MgZn2O3 (C2/m), -0.8% uniaxial strain along [100] by mBJ → computed smallest direct gap 3.693 eV [lab value: MgZn2O3 (alloy, P63mc): band gap = 3.99 eV (film, optical transmission)]
In₂AlP₂As (P3m1) by r2SCAN meta-GGA → computed smallest direct gap 1.180 eV